| compound | space group | system | theory | result | expt. |
|---|---|---|---|---|---|
| Li2MgNi3O6 | C2/m, No. 12 | - | r2SCAN | heat of formation -1.7 eV atom⁻¹ | - |
| TlSbTe2 | P-1, No. 2 | start: r²SCAN | GW (G0W0 from r2SCAN) | calculated E_gap 0.8 eV | - |
| Th3P4-type Th3Sb4 | - | - | r2SCAN+rVV10 | V/N 30 Å³ per atom | volume = 29.51 Å³/atom (diffraction) |
| YbAuIn2 | Cmcm | - | PBE | density 10.35 g/cm3; energy relative to competing phases 6 meV per atom; cohesive energy Ec 2.86 eV atom⁻¹; DOS at EF 0.51 per eV per atom | - |
| RhPdBi4 | I422, No. 97 | - | r2SCAN | heat of formation -0.1 eV atom⁻¹ | - |
| VTcCl6 | P31m, No. 157 | - | r2SCAN+U | maximum atomic magnetic moment μ_max 2.14 μB; magnetization 0.00 T | - |
| Tl2Cu2HfO4 | C2/m, No. 12 | - | r2SCAN+rVV10 | heat of formation -1.6 eV atom⁻¹ | - |
| Mn3O5 | P-1 | - | PET-OMat, Reuss's bound at 300 K, on a structure that the potential relaxed and DFT didn't | Reuss bulk modulus at 300 K from a machine-learning interatomic potential 101.6 GPa | - |